## VOCl (vanadium(III) oxychloride) [P2/c, monoclinic]
SCAN results
largest spin moment on one atom: 1.696 μB
expt.: ordered moment 1.3 μB (monoclinic low-temperature phase, P112/n, for V, 2 K, neutron powder diffraction)

## zinc-blende ZnO
HSE06@PBE results
calculated smallest direct gap: 2.439 eV
expt.: band gap 3.27 eV (zinc blende)

## V2WTiO8 [Pm, monoclinic]
SevenNet-l3i5 (machine-learned potential) results
bulk modulus: 188 GPa

## GeSi5 [I-4m2, tetragonal], (001) plane strained biaxially by -2.25%
DFT (PBE) results
lattice constant a: 3.817 Å
lattice constant c: 16.82 Å
density: 2.888 g/cm³
mean distance to the nearest neighbour: 2.360 Å
shortest distance from Si to its first shell of neighbours: 2.353 Å
longest distance from Si to its first shell of neighbours: 2.394 Å